Simulation summary

PBEsol gives ordered In0.2Al0.8Sb (space group #160) a lattice parameter a of 4.411 Å, a unit cell dimension c of 54.02 Å, a volumetric mass density of 4.551 g/cc, a mean NN distance of 2.681 Å and a min. internuclear distance of 2.659 Å.
PBEsol gives Cd substituting for Ga (site 2 of 2) in ScGa2AlO6 (space group R3) (1 in 8) a lattice parameter a of 5.085 Å, a unit cell dimension c of 13.53 Å, a ⟨d⟩ from the doped site to its 6 NNs of 2.208 Å and a relative change in volume per atom of 2.652 %.
PBEsol gives a free-standing 2D crystal of MgH2O2 a lattice parameter a of 3.137 Å and a distance between the outermost atomic planes of 3.996 Å.
rev-vdW-DF2 gives the point defect I(S) in PtZrSSe3 (space group #156) (substitution level 1/4) a lattice parameter a of 3.723 Å, a unit cell dimension c of 11.47 Å, a ⟨d⟩ from the doped site to its 3 NNs of 2.730 Å and a relative change in volume per atom of 3.292 %.
LDA gives molybdenum mononitride (space group #194) a lattice parameter a of 2.822 Å and a unit cell dimension c of 11.24 Å.
PBE predicts that Bi substituting for Ge (9-fold site) in Nb5Ge3 (space group I4/mcm) (8.33% Bi) has a lattice parameter a of 6.751 Å, a unit cell dimension c of 12.14 Å, a ⟨d⟩ from the doped site to its 9 NNs of 2.812 Å and a relative change in volume per atom of 2.165 %.
Measurements on NiTiO3 (R-3) find a = 5.044, c = 13.819 Å (ilmenite) and a density of 5 g/cm³ (hexagonal, 298 K). PBEsol predicts that ilmenite-type nickel titanate has a lattice parameter a of 5.005 Å, a unit cell dimension c of 13.55 Å, a volumetric mass density of 5.238 g/cc, a mean NN distance of 1.903 Å and a min. internuclear distance of 1.875 Å.
Measurements on ZrTe2 (P-3m1) find a = 3.95 Å (CdI2 type). PBE+D3(BJ) predicts that zirconium ditelluride (space group #164) has a lattice parameter a of 3.875 Å and a unit cell dimension c of 6.539 Å.
PBEsol gives O substituting for N (next to 1 Al and 3 Ga) in Ga3AlN2P2 (space group P3m1) (1 in 8) a lattice parameter a of 3.541 Å, a unit cell dimension c of 11.56 Å, a ⟨d⟩ from the doped site to its 4 NNs of 2.140 Å and a relative change in volume per atom of 1.464 %.
When PtCu3 (Pm-3m) is measured, a = 3.68 Å (cP4). PBE predicts that PtCu3 (space group Pm-3m) has a lattice parameter a of 3.728 Å, a volumetric mass density of 12.37 g/cc, a mean NN distance of 2.636 Å and a mean Pt–neighbor distance (12 nearest neighbors) of 2.636 Å.
PBEsol predicts that silicon (space group #2) has a lattice parameter a of 3.849 Å, a b-axis lattice constant of 6.330 Å and a unit cell dimension c of 7.170 Å.
PBEsol predicts that the point defect N(O) (site 2 of 5) in WHfO5 (space group #6) (doped with 5% nitrogen) has a lattice parameter a of 3.845 Å, a b-axis lattice constant of 3.796 Å, a unit cell dimension c of 6.554 Å, a ⟨d⟩ from the doped site to its 2 NNs of 2.083 Å and a relative change in volume per atom of -0.734 %.
PBE predicts that a (110) film of AgGaS2 (about 8 Å thick (on the ordered crystal's own axes)) has a lattice parameter a of 6.699 Å, a b-axis lattice constant of 6.699 Å, a mean NN distance of 2.319 Å and a distance between the outermost atomic planes of 7.153 Å.
r2SCAN+D3(BJ) predicts that Mo2SSe2Te (space group #11) has a lattice parameter a of 5.738 Å, a b-axis lattice constant of 3.326 Å, a unit cell dimension c of 13.55 Å, a volumetric mass density of 6.551 g/cc, a mean NN distance of 2.492 Å and a ∠(a, c) of the conventional cell of 93.15 degrees.
PBE predicts that InBP2 (space group R3m) has a lattice parameter a of 3.682 Å, a unit cell dimension c of 18.91 Å, a volumetric mass density of 4.210 g/cc, a mean NN distance of 2.136 Å and a min. internuclear distance of 1.943 Å.
PBE predicts that PdTeSe (space group #156) has a lattice parameter a of 3.957 Å and a unit cell dimension c of 5.002 Å.
r2SCAN predicts that ordered InAs0.5Sb0.5 (space group #156) has a lattice parameter a of 4.470 Å and a unit cell dimension c of 7.363 Å.
PBE gives NiCoSi2 (space group #26) a lattice parameter a of 3.141 Å, a b-axis lattice constant of 5.822 Å, a unit cell dimension c of 5.234 Å, a volumetric mass density of 6.031 g/cc, a mean NN distance of 2.278 Å and a min. internuclear distance of 2.262 Å.
In the lab, Co2YGe2 (I4/mmm) shows a = 3.97, c = 10.06 Å (ThCr2Si2-type tetragonal, 300 K, powder x-ray diffraction). PBEsol gives Co2YGe2 (space group #139) a lattice parameter a of 3.907 Å, a unit cell dimension c of 10.03 Å, a volumetric mass density of 7.635 g/cc, a mean NN distance of 2.455 Å and a min. internuclear distance of 2.308 Å.
Experiment gives CoBaF4 (Cmc21) a = 4.21 Å (on the paper's own axes). PBE predicts that CoBaF4 (space group #36) has a lattice parameter a of 4.208 Å, a b-axis lattice constant of 14.82 Å and a unit cell dimension c of 5.978 Å.
PBEsol predicts that the point defect S(P) (next to 4 Al) in Al2InP2As (space group #156) (substitution level 1/8) has a lattice parameter a of 4.016 Å, a unit cell dimension c of 9.763 Å, a ⟨d⟩ from the doped site to its 4 NNs of 2.461 Å and a relative change in volume per atom of -0.390 %.
PBEsol gives the point defect C(N) in B1 aluminum nitride (substitution level 1/16) a lattice parameter a of 4.063 Å, a ⟨d⟩ from the doped site to its 6 NNs of 2.030 Å and a relative change in volume per atom of 1.061 %.
PBE gives PtSeTe (space group #164) a lattice parameter a of 3.948 Å and a unit cell dimension c of 10.37 Å.
PBE predicts that Pd2LaGe2 (space group #69) (with +1.6% equibiaxial strain parallel to (110) in the ordered crystal's frame) has a lattice parameter a of 6.123 Å, a b-axis lattice constant of 6.339 Å and a unit cell dimension c of 10.36 Å.